Computed values

NbTaZr₂Ge₂ (Immm), (001)-plane biaxial strain: +3%, cell clamped out of plane; r²SCAN; lowest optical phonon at the zone centre (negative if imaginary) 108.1 cm⁻¹
Pt5S3Se5Te2 (P3m1), at 8 GPa; LDA (VWN); density of states within about 0.4 eV of the Fermi level 0.290 states/eV per atom
Nb3Rh (Fm-3m); vdW-DF-cx; volume 16.6 Å³ per atom [measured: Nb3Rh (Pm-3n): volume = 16.73 Å³/atom (diffraction)]
AgAuY₂ (Fm3̄m); optPBE-vdW; density of states within about 0.2 eV of the Fermi level 0.628 states/eV per atom; mean Fermi velocity 4.290 10⁵ m/s
Na2Mg2SbAs (P4mm), 1 + 1 superlattice; GGA-PBEsol; hole mass (harmonic mean over directions) 0.432 m_e; shear modulus (Hill average) 18.33 GPa; Young's modulus (Hill average) 46.11 GPa; highest zone-centre vibration of the computed cell 292.2 cm⁻¹; Poisson's ratio (Hill average) 0.257; longitudinal speed of sound in a polycrystal 4.162 km/s
NaYF4 (P4/mmm); TPSS; calculated smallest direct gap 7.655 eV
layered hexagonal MoMgN₂, -1% [0001] uniaxial strain; GGA-PBEsol; calculated band gap 0.64 eV
ZnCd₄S₄Se (R3m), under biaxial strain of +1.2% in the (0001) plane; PET-OMat-S (machine-learned potential); volume 26.0 Å³ per atom
AlCuPt₂ (P4/mmm); r²SCAN; volume 13.8 Å³ per atom
CsAuO2 (C2/m); HSE; volume 21.1 Å³ per atom
NaAg3ZrSe4 (P-43m), -1% biaxial strain in the (111) plane; LDA; energy relative to the unstrained cell 0.521 meV/atom; mean in-plane stress, positive in tension -0.320 GPa
CrB-type YSi (Cmcm); PET-OMat-S (machine-learned potential); volume 21.7 Å³ per atom